SnSiO4 in Cmmm, (010) surface, 13.0 Å film by HSE06@PBE => calculated direct gap E_g,dir 3.184 eV
(110) zincblende aluminum monophosphide surface, 9.7 Å film by PBE+D3(BJ) => calculated direct gap E_g,dir 1.317 eV; vs experimental value: bulk AlP (zincblende, F-43m): smallest direct gap = 3.63 eV (at zone centre, extrapolated to 0 K)
anhydrous calcium sulfate in F-43m, cubic by PBE0@PBE => calculated direct gap E_g,dir 7.447 eV
ordered Mg0.5Zn0.5O in P3m1, trigonal by HSE => calculated direct gap E_g,dir 3.503 eV; vs experimental value: Mg0.5Zn0.5O (alloy, P63mc): band gap = 4.5 eV (film)
sinoite (disilicon dinitride oxide) by HSE06@PBE => calculated direct gap E_g,dir 6.605 eV
delafossite AgInO2 in R-3m, (11-20) surface, 8.2 Å film by GGA-PBEsol => calculated direct gap E_g,dir 0.470 eV; vs experimental value: bulk AgInO2 (3-layer polytype, R-3m): smallest direct gap = 3.0 eV (powder, diffuse reflectance)
SnO2 in I4/m, (100) surface, 16.0 Å film by PBEsol+D3(BJ) => calculated direct gap E_g,dir 1.167 eV; vs experimental value: bulk SnO2 (rutile, P42/mnm): band gap = 3.8 eV (powder, UV-vis-NIR diffuse reflectance)
cadmium monosulfide in P63mc, hexagonal by HSE => calculated direct gap E_g,dir 2.129 eV; vs experimental value: CdS (sphalerite, F-43m): band gap = 2.42 eV (298 K)
(100) t-hafnium(IV) oxide surface, 3.6 Å film by GGA-PBEsol => calculated direct gap E_g,dir 3.910 eV; vs experimental value: bulk HfO2 (monoclinic, P21/c): smallest direct gap = 5.61 eV (powder, 300 K, diffuse reflectance)
(100) RbAuI3 surface in C2/m, monoclinic, 11.7 Å film by HSE06@PBE => calculated direct gap E_g,dir 1.387 eV
ordered W0.5Mo0.5Se2 in Pmmn, orthorhombic by GLLB-SC => calculated direct gap E_g,dir 1.457 eV; vs experimental value: W0.5Mo0.5Se2 (alloy, P63/mmc): smallest direct gap = 1.56 eV (optical absorption at room temperature)
SiCO4 in C2221, (110) surface, 13.3 Å film by PBE+D3(BJ) => calculated direct gap E_g,dir 2.869 eV
(010) dilead trioxide surface in P21/c, monoclinic, 11.5 Å film by r²SCAN => calculated direct gap E_g,dir 1.142 eV
Al2B3P5 in Cm by LDA => calculated direct gap E_g,dir 0.658 eV
Cd2ZnTe3 in I-4m2, tetragonal by GGA-PBE => calculated direct gap E_g,dir 0.698 eV
(110) α-caesium chloride surface in Pm-3m, cubic, 14.4 Å film by HSE06@PBE => calculated direct gap E_g,dir 5.661 eV; vs experimental value: bulk CsCl (Pm-3m): band gap = 8.3 eV